Computed values

At the GGA-PBEsol level, the cadmium zinc tin oxide CdZnSnO4 (Pmma, orthorhombic) (+3% strain along [001], no Poisson relaxation) shows an applied uniaxial stress (σ > 0 for tension) of 5.451 GPa.
At the WC level, the Ta-Mn-Ru-Al compound TaMnRuAl (F-43m, cubic) shows a DOS within ~0.2 eV of EF of 0.851 states/eV per atom, a mean Fermi velocity ⟨vF⟩ of 2.375 10⁵ m/s, a DOS spin polarization near EF of -66.20 % and a largest local magnetic moment (spin contribution) of 0.759 Bohr magnetons.
According to r²SCAN, Pb2GeSiO8 (I-4, tetragonal) has a mean atomic volume of 11.0 Å³ per atom.
At the GGA-PBE level, wurtzite AlP (P6_3mc, hexagonal) shows a static dielectric constant κ of 10.5. Measurements on AlP (zincblende, F-43m) find a static permittivity of 9.8 (298 K).
According to GGA-PBEsol, NbWCN (P3m1) (+1.5% biaxial strain in the (0001) plane) has a DOS within ~0.2 eV of EF of 0.160 states/eV per atom, a mean Fermi velocity ⟨vF⟩ of 3.158 10⁵ m/s, an E_strain of 12.14 meV/atom and an average in-plane stress (tensile positive) of 11.61 GPa.
At the PET-MAD-S 1.6 (machine-learned potential) level, TiMoIr3Co3 (P-4m2) (-1% biaxial strain in the (001) plane) shows an E_strain of 3.726 meV/atom and an average in-plane stress (tensile positive) of -4.680 GPa.
At the DFT-LDA level, diamond (C) shows a mean clamped-ion dielectric constant of 5.749, a zero-frequency electronic refractive index (directional average) of 2.398 and a linear birefringence (e-ray index minus o-ray index) of 0.000. In experiments on C (Fd-3m), the electronic permittivity is 5.7 and the refractive index is 2.419 (diamond, visible). In experiments on C (graphite, P63/mmc), the size of the birefringence is 0.5 (single crystal).
According to PET-MAD-S 1.6 (machine-learned potential), RbWN2F (P4/mmm) has a heat of formation of -0.94 eV/atom.
According to DFT-LDA, the Pd-Au-Sn compound PdAuSn8 (C222, orthorhombic) (uniaxial strain ε = -3% along [010]) has a first-shell Pd bond distance (max.) of 2.777 Å and a mean ε_trans of 0.990 %.
According to PBE+D3(BJ), the gallium indium antimonide GaInSb2 (P3m1, trigonal) (remark: doubtful) has a DOS within ~0.2 eV of EF of 0.024 states/eV per atom.
According to GGA-PBEsol, a free-standing 2D crystal of Hf3ZrSe4Te4 (biaxial strain ε∥ = +1.5%) has an electron affinity of 4.85 eV.
According to r²SCAN, the hafnium titanium oxide Hf2TiO6 (P-3m1, trigonal) has a mean atomic volume of 10.2 Å³ per atom.
According to EAM (force field), the Ti-Ta compound TiTa (Cmmm, orthorhombic) (uniaxial strain ε = -2.4% along [100]) has a mean atomic volume of 17.8 Å³ per atom.
According to PBE+U, Eu6O4Cl3Br (Pmn2_1, orthorhombic) has a calculated E_CBM − E_VBM over the mesh k-points only (may exceed the true Eg, taken as 0 if below 0.1 eV) of 0.26 eV.
At the PBE+D3(BJ) level, the potassium phosphide K4P3 (Cmcm, orthorhombic) (remark: doubtful: it includes the strain energy of another functional's geometry) shows a heat of formation of -0.42 eV/atom.
At the PET-MAD-S 1.6 (machine-learned potential) level, YSc2InN4 (I4/mmm) (-3% uniaxial strain along [110]) shows an E_strain of 11.22 meV/atom and an applied uniaxial stress (σ > 0 for tension) of -9.761 GPa.